[DFT (PBE)] K₂TaNbO₆ (Fm3̄m, cubic): a-axis lattice constant = 8.051 Å, density = 5.702 g/cm^3, mean nearest-neighbor separation = 2.179 Å
[HSE03] GaAl2B3N6 (P3m1), +1.5% shear strain between [11-20] and [1-100]: theoretical bandgap energy = 4.63 eV
[GFN1-xTB (tight binding)] Ga₄PAs₂Sb (P3m1, trigonal): bulk modulus = 59 GPa
[PBEsol+D3(BJ)] GaB3N2P2 (P3m1): D(E) averaged from about 0.2 eV below to about 0.2 eV above EF = 0.212 states/eV per atom
[DFT (PBE)] HfNbC2 (P4/mmm): θD from elastic constants = 636.9 K
[DFT (PBEsol)] AsSbSe₃, ultrathin sheet (remark: without LO-TO splitting): ω_max(Γ) = 234 1/cm
[DFT (PBE)] MgCdZn₂O₄ (Cm, monoclinic): heat of formation = -1.61 eV/atom
[r2SCAN meta-GGA] Ge2SeTe (P4/mmm), at 1.5 GPa: G_Hill = 48.77 GPa, E_Hill = 116.3 GPa, C11 = 126.9 GPa, C12 = 59.61 GPa, C13 = 2.37 GPa, C33 = 184.0 GPa
[DFT (PBE)] HfAuGa (P6̄m2, hexagonal), +4.5% biaxial strain in (0001), no Poisson relaxation: D(E) averaged from about 0.2 eV below to about 0.2 eV above EF = 0.495 states/eV per atom, strain energy = 69.71 meV per atom, average of the two in-plane principal stresses (tension taken as positive) = 12.07 GPa
[DFT (PBEsol)] Ba₃CaSb₂O (P4/mmm, tetragonal) (remark: doubtful): D(E) averaged from about 0.2 eV below to about 0.2 eV above EF = 0.158 states/eV per atom
[DFT-LDA] Ga₂InP₂Sb (P3m1, trigonal): average volume per atom = 24.2 Å³/atom
[SevenNet-l3i5 (machine-learned potential)] Hf₂Zr₃Ti₃N₈ (P2/m, monoclinic), (001)-plane biaxial strain: -4.5%: strain energy = 89.37 meV per atom, average of the two in-plane principal stresses (tension taken as positive) = -32.75 GPa
[DFT (PBEsol)] chromium(II,III) fluoride (C2/c, monoclinic): average volume per atom = 12.3 Å³/atom [lab value: volume = 12.85 Å³/atom (diffraction)]
[DFT (PBE)] WTi₃Si₄ (Pmm2, orthorhombic), (001)-plane biaxial strain: +0.5%: theoretical bandgap energy = 0.00 eV
[DFT (PBE)] MnGa₄ (Im3̄m, cubic), (001)-plane biaxial strain: +1.2%: theoretical bandgap energy = 0.00 eV [lab value: unstrained MnGa4 (Im-3m): band gap = 0 eV (a metal, no gap)]
[PET-OMAD-S (machine-learned potential)] ordered Si₀.₅Ge₂.₅N₄ (Pm, monoclinic), +1.5% uniaxial deformation along [001], cell otherwise fixed: strain energy = 2.524 meV per atom, σ_uniaxial (tensile > 0) = 4.484 GPa
[DFT (PBE)] InPb (Pm3̄m, cubic), with the lattice vectors of LiPb: mean nearest-neighbor separation = 3.090 Å, mean In-site bond distance (CN = 8) = 3.090 Å
[DFT (PBEsol)] ScCu₂GaO₄ (P312, trigonal), (0001)-plane biaxial strain: +3%: strain along the (0001) plane normal = -1.556 %
[revPBE] Sr₂HfLaO₆ (Fm3̄m, cubic): D(E) averaged from about 0.2 eV below to about 0.2 eV above EF = 0.734 states/eV per atom
[DFT (PBEsol)] Sr2HfSnO6 (P4/mmm): average volume per atom = 13.6 Å³/atom
[revPBE] ordered Sn₀.₁₂₅Si₀.₈₇₅C (P3m1, trigonal) (remark: doubtful: it includes the strain energy of another functional's geometry): heat of formation = -0.01 eV/atom
[MACE-MPA-0 (machine-learned potential)] ordered Sn₀.₆₂₅Si₀.₃₇₅ (P4̄3m, cubic): G_Hill = 19.82 GPa, E_Hill = 53.48 GPa, C11 = 78.23 GPa, C12 = 49.46 GPa, C44 = 24.57 GPa, νH = 0.349
[PET-OMat-S (machine-learned potential)] LaSc (P4/mmm, tetragonal) (remark: without LO-TO splitting): ω_max(Γ) = 154 1/cm
[DFT-LDA] RuTaAg₂ (Imm2, orthorhombic), external pressure of 3 GPa: D(E) averaged from about 0.2 eV below to about 0.2 eV above EF = 0.535 states/eV per atom, Fermi-surface average of vF = 3.893 10⁵ m/s
[DFT (PBEsol)] ordered Mg₀.₅Zn₀.₅O (Pmn2₁, orthorhombic), (001)-plane biaxial strain: +2%: theoretical bandgap energy = 1.80 eV [lab value: Mg0.5Zn0.5O (alloy): band gap = 4.5 eV (film, metastable solid solution)]
[r2SCAN meta-GGA] GaAlP2 (P3m1): conduction-band effective mass = 0.29 mₑ
[DFT (PBEsol)] SnSi₁₁ (C222, orthorhombic), (001)-plane biaxial strain: +1.6%: D(E) averaged from about 0.4 eV below to about 0.4 eV above EF = 0.367 states/eV per atom, average of the two in-plane principal stresses (tension taken as positive) = 3.086 GPa
[DFT (PBEsol)] Sc₂AlGaO₆ (Cm, monoclinic): average first-shell bond length around the Sc site = 2.063 Å
[AM05] Ga2AsN3 (R3) (remark: doubtful: it includes the strain energy of another functional's geometry): heat of formation = 0.13 eV/atom
[DFT (PBE)] Rb₅CuSe₃ (P6̄2m, hexagonal), (112̄0)-plane biaxial strain: +1%: strain along the (112̄0) plane normal = -0.796 %
[r2SCAN+rVV10] high-temperature hexagonal CsCuCl3 (P63/mmc): D(E) averaged from about 0.2 eV below to about 0.2 eV above EF = 0.749 states/eV per atom, spin polarisation in the vicinity of the Fermi level = -100 %, maximum local spin moment = 0.567 Bohr magnetons [lab value: CsCuCl3 (hexagonal, P6122): ordered moment = 0.58 μB (for Cu, 4.2 K)]
[HSE06@PBE] In2Ga3Al3N8 (Pm), -0.5% biaxial strain in the (001) plane: theoretical Eg^dir = 2.251 eV